First-principles data

In2Sn7 [P-31m], +1% biaxial strain in the (0001) plane; HSE06; D(E) averaged from about 0.2 eV below to about 0.2 eV above EF 0.474 states/eV per atom
CoTiCl6 [R-3, no. 148]; HSE06; maximum local spin moment 2.706 μB; median of the energy distribution of optical transitions 6.810 eV
La2YMn4Sn4 [Immm, no. 71], under 6 GPa; r2SCAN (remark: not the ground state); volume per atom 22 A^3/atom
BaSrCa4P2Bi2 [P4mm, no. 99], ordered, space group P4mm, 100% unlike pairs; SevenNet-0 (machine-learned potential); total energy with respect to the I4mm-ordered phase 3.532 meV per atom
PtSSe [P3m1, no. 156], under 1.5 GPa; r²SCAN+D3(BJ); lattice parameter a 3.638 Å; cell parameter along the c axis 19.75 Å; ρ 8.981 g/cc; average nearest-neighbour interatomic distance 2.442 Å; shortest center-to-vertex distance in the Se coordination polyhedron 2.481 Å; distance from Se to its farthest first-shell neighbor 2.489 Å
LaTlSeTe [R3m, no. 160]; PET-OMat-S (machine-learned potential); polycrystalline shear modulus in the Voigt-Reuss-Hill approximation 15.87 GPa; Young's modulus E in the Hill approximation 40.17 GPa; C11 53.82 GPa; C12 17.07 GPa; C13 19.56 GPa; C33 39.10 GPa
Ni3Ga [I4/mmm, no. 139], -1.5% uniaxial deformation along [110]; HSE06; D(E) averaged from about 0.2 eV below to about 0.2 eV above EF 0.483 states/eV per atom; Fermi-surface average of vF 4.514 10⁵ m/s; energy difference ΔE with respect to the unstrained lattice 1.089 meV per atom; σ_uniaxial (tensile > 0) -2.149 GPa
MgVO3 [Cmcm]; LDA; maximum local spin moment 0.971 μB
HfSnO4 [P-3m1]; r²SCAN+D3(BJ); direction-averaged hole mass mh (harmonic mean) 3.272 m_e
CdSe [Fm-3m]; LDA; volume per atom 22 A^3/atom; vs experimental value: CdSe (P63mc): volume = 28.05 Å³/atom (diffraction)
NbNi8 [I4/mmm]; SevenNet-0 (machine-learned potential); lowest zone-center optical phonon frequency (negative if imaginary) 133.7 cm-1
C15Bi2O15W3 [P-1, no. 2], under 1.5 GPa; r²SCAN+rVV10 (remark: doubtful: two programs disagree under rVV10); volume change -8.605 %
CuAu-ordered InGaP2 [P-4m2, no. 115], (001) plane strained biaxially by +2.4%; LDA; direction-averaged hole mass mh (harmonic mean) 0.139 m_e
YInIr2O7 [Imma]; r²SCAN+rVV10; calculated band gap 0.0 eV
SnGeO3 [R-3, no. 148], -1% uniaxial deformation along [11-20]; r²SCAN+rVV10; lattice parameter a 4.932 Å; cell parameter along the c axis 20.79 Å; ρ 5.481 g/cc; average nearest-neighbour interatomic distance 1.932 Å; shortest center-to-vertex distance in the O coordination polyhedron 1.879 Å; distance from O to its farthest first-shell neighbor 1.891 Å
Sr2Cu2O5 [Pbam, no. 55], -1.2% uniaxial deformation along [100]; HSEsol (remark: doubtful); calculated band gap 0.4 eV
La2Y3ScSe9 [P3m1]; PBEsol; direction-averaged hole mass mh (harmonic mean) 0.350 m_e
Ti2CSb [P63/mmc, no. 194]; OFR2; ΔHf -0.8 eV/atom
hexagonal dichromium nitride, -0.8% uniaxial deformation along [0001]; CHGNet 0.3.0 (machine-learned potential); volume per atom 10 A^3/atom; vs experimental value: unstrained Cr2N (P-31m): volume = 9.97 Å³/atom (diffraction)
Mg2CdZnSe4 [I-42m, no. 121]; vdW-DF2; volume per atom 28 A^3/atom
Co4RuNi [P-6m2]; MACE-MPA-0 (machine-learned potential); C44 85.77 GPa; ν (Hill average) 0.288; polycrystalline longitudinal sound velocity 6.035 km s⁻¹; transverse elastic wave velocity in the polycrystal 3.295 km s⁻¹; Debye temperature derived from elastic moduli 484.6 K
BaNiPdP4 [I-4m2, no. 119], -0.5% uniaxial deformation along [100]; HSEsol; D(E) averaged from about 0.2 eV below to about 0.2 eV above EF 0.241 states/eV per atom; energy difference ΔE with respect to the unstrained lattice 0.167 meV per atom; σ_uniaxial (tensile > 0) -0.371 GPa
rhenium triboride [R-3m, no. 166]; rVV10; calculated band gap 0.0 eV
PbHg2SnS4 [Pmmm]; r2SCAN; volume per atom 23 A^3/atom